Simulation summary

At the r²SCAN level, ScIrZn₂ (I4/mmm) shows a real part ε_1 of the complex permittivity for 633 nm light of 15 and an imaginary part of the relative permittivity at 633 nm of 14.
At the r²SCAN level, Zr₃Ni₃Zn (Cmcm) shows a real part ε_1 of the complex permittivity for 633 nm light of -3.8 and an imaginary part of the relative permittivity at 633 nm of 19.
At the r²SCAN level, TiNbFe2 (P4/mmm) shows a position of the reflectivity dip of 460 nm and a R_min at the reflectivity dip of 51 %.
According to r²SCAN, YIrF₇ (P2₁/c) has a number of 4d electrons per yttrium atom in filled states of 0.9, a barycentre of the filled part of the Y 4d band referenced to the valence band edge E_v of -5.02 eV, a number of 5d electrons per iridium atom in filled states of 6.4, a barycentre of the filled part of the Ir 5d band referenced to the valence band edge E_v of -3.19 eV, a number of 2p electrons per fluorine atom in filled states of 5.5 and a barycentre of the filled part of the F 2p band referenced to the valence band edge E_v of -4.44 eV.
At the r2SCAN+rVV10 level, EuYb2SbBr3 (P4/mmm) shows a Eu-site μ_spin magnitude (incl. SOC) of 6.84 μB and a net spin magnetic moment including spin–orbit interaction of 7.04 μB per formula unit.
According to r2SCAN+rVV10, C₆H₆CdCl₂N₄ (P2₁/c) has a cell volume per atom of 12 Å^3/atom. Experiment gives C6H6CdCl2N4 (P21/c) a volume of 12.27 Å³/atom (296 K, diffraction).
According to r2SCAN shifted to the HSE06 gap with spin–orbit coupling, Na₂Tl₂OsO₆ (C2/m) has a n_c(589 nm) of 0.92, a real part of the refractive index for E ∥ b at 589 nm of 2.99 and a refractive index at 589 nm normal to the bc plane of 2.76.
At the r²SCAN level, GaRh₅S₈ (F4̄3m) shows an unscreened Drude plasma energy of 0.96 eV, a lowest plasmon energy of 21.27 eV, a solar absorptance α_s (opaque) of 56 %, a fraction of daylight transmitted by a 10-nm-thick film of 30 % and an average interband dielectric loss factor ε″ over the 800–2500 nm band of 12.
At the r²SCAN level, SrPb₂OsO₆ (P2₁/c) shows an enthalpy of formation of -1.6 eV atom⁻¹.
At the r²SCAN level, Th(AsO₄)Cl (C2/m) shows a G of 28.3 GPa, an elastic modulus of 77.2 GPa, a Poisson ratio of 0.36, a mass density of 5.60 g/cm^3, a bulk modulus of 93.0 GPa and a universal elastic anisotropy index of 4.1.
At the r2SCAN shifted to the HSE06 gap level, CaBi₂O₄ (C2/c) shows a lowest photon energy with direct absorption coefficient α_dir ≥ 1 μm⁻¹ of 3.84 eV, a theoretical absorption onset energy minus bandgap of 0.17 eV, a lowest photon energy with direct absorption coefficient α_dir ≥ 10 μm⁻¹ of 4.24 eV, a direct contribution to the absorption coefficient at 589 nm of 0.00 per μm and a photovoltaic efficiency limit of a 0.5 μm film from direct optical transitions of 0.2 %.
According to r2SCAN+rVV10 shifted to the HSE06 gap, Ba₃Zr₂Se₇ (I4/mmm) has a theoretical absorption onset energy minus bandgap of 0.42 eV, a lowest photon energy with direct absorption coefficient α_dir ≥ 10 μm⁻¹ of 2.05 eV, a direct contribution to the absorption coefficient at 589 nm of 11 per μm and a photovoltaic efficiency limit of a 0.5 μm film from direct optical transitions of 15.1 %.
At the HSE level, NpZr₃N₆ (R3̄) shows a theoretical smallest valence-to-conduction band separation at the same k-point of 2.28 eV.
At the r²SCAN level, Mg4SnBi (C2/m) shows a density of electronic states at ε_F of 0.37 per eV per atom.
At the r2SCAN+rVV10 level, Na₂AgCeBr₈ (P1̄) shows an enthalpy of formation of -1.4 eV atom⁻¹.
At the r2SCAN+rVV10 level, Ca2InSbAs (P21/m) shows a (ρλ)_max (worst transport axis) of 866 ×10⁻¹⁶ Ω m².
At the r²SCAN level, IrTlPbH₆ (P3m1) shows a ΔE_hull of 0.0 meV per atom, an E_coh of 2.90 eV atom⁻¹, a mass density of 8.46 g/cm^3 and a formation energy E_f calculated with spin–orbit coupling (SOC) of 0.033 eV atom⁻¹.
At the r²SCAN level, ordered Mg₃In₀.₅Ga₀.₅ (C2/m) shows an elastic modulus c11 of 73.4 GPa, an elastic modulus c12 of 31.7 GPa, an elastic modulus c13 of 29.4 GPa, an elastic modulus c22 of 72.8 GPa, an elastic modulus c23 of 32.2 GPa and an elastic modulus c33 of 75.3 GPa.
At the r2SCAN shifted to the HSE06 gap level, RuO(PO₄) (C2/c) shows a n(589 nm) nearly ⊥ bc of 2.73, a real part of the refractive index for E ∥ b at 589 nm of 3.01 and an index of refraction at 589 nm for light polarized 4° from the c-axis of 4.87.
At the HSE level, NiIn2SnO6 (R3) shows a theoretical smallest valence-to-conduction band separation at the same k-point of 2.83 eV and a bandgap calculated with spin–orbit coupling (SOC) of 2.82 eV.
According to r²SCAN, La₃IrPt₂Ga₃ (P6̄2m) has a bare plasma frequency ω_pl of 3.41 eV, an rms electron group velocity at E_F of 4.33 ×10⁵ m/s, an electrical resistivity times electron MFP of 18.9 ×10⁻¹⁶ Ω m², a lowest plasma frequency ω_p of 3.02 eV, a maximum plasma energy ħω_p of 4.09 eV and a product of resistivity and electron mean free path along the most favourable axis of 13.8 ×10⁻¹⁶ Ω m².
According to r²SCAN, ordered Ba₀.₅Ca₁.₅Ga (Cmmm) has an enthalpy of formation of -0.2 eV atom⁻¹.
According to r2SCAN+rVV10, Na₂UTe₃ (C2/m) has an on-site magnetic moment m_U of 2.23 μB.
According to r²SCAN, RbScO2 (R-3m) has an electron DOS effective mass of 1.5 m₀, a conduction band effective density of states N_c at 300 K of 4.5e+19 per cm³, a spacing of the two lowest CBs of 2.05 eV, an effective mass of holes of 2.0 m₀, a m_dh* of 7.9 m₀ and a N_V (300 K) of 5.6e+20 per cm³.
According to r²SCAN, NbGeSb (P4/nmm) has a number of 5s electrons per antimony atom in filled states of 1.5, a DOS-weighted average of E − E_F over occupied Sb 5s states of -10.01 eV, a number of 5p electrons per antimony atom in filled states of 3.3 and a DOS-weighted average of E − E_F over occupied Sb 5p states of -3.70 eV.
At the r²SCAN level, Li₄TaO₅ (I4/m) shows a position of the reflectivity dip of 530 nm and a R_min at the reflectivity dip of 4 %.
According to r²SCAN, LaAl₄ (Imma) has a bare plasma frequency ω_pl of 3.92 eV, an rms electron group velocity at E_F of 6.15 ×10⁵ m/s, an electrical resistivity times electron MFP of 21.6 ×10⁻¹⁶ Ω m², a lowest plasma frequency ω_p of 2.95 eV, a maximum plasma energy ħω_p of 5.13 eV and a product of resistivity and electron mean free path along the most favourable axis of 13.9 ×10⁻¹⁶ Ω m².
At the r²SCAN level, Mg₃Zr₂Ga₃ (Pmmm) shows a density of electronic states at ε_F of 0.34 per eV per atom.
According to r2SCAN+rVV10, the 121Sb nuclear gamma resonance (NGR) spectrum of DyScSb (P4/nmm) has a Sb Mössbauer isomer shift with respect to InSb of 2.05 mm/s, a quadrupole coupling eQV_zz at the Sb site of -1.27 mm/s, an antimony electric field gradient (V_zz) of 2.89 ×10²¹ V/m² and an asymmetry parameter η of the Sb EFG tensor of 0.00.
At the r2SCAN+rVV10 level, CsK₂BiCl₆ (C2/c) shows an average QTAIM atomic volume of Cs of 37.6 Å³, an average QTAIM atomic volume of K of 21.6 Å³, an average QTAIM atomic volume of Bi of 19.9 Å³ and an average QTAIM atomic volume of Cl of 34.0 Å³.
According to r2SCAN+rVV10, TiNb₂S₆ (C2/m) has a cell volume per atom of 19 Å^3/atom.
At the r²SCAN level, Ca2Ti2SnO8 (C2/m) shows a G of 44.1 GPa, an elastic modulus of 119 GPa, a Poisson ratio of 0.35, a mass density of 4.19 g/cm^3, a bulk modulus of 128 GPa and a universal elastic anisotropy index of 2.4.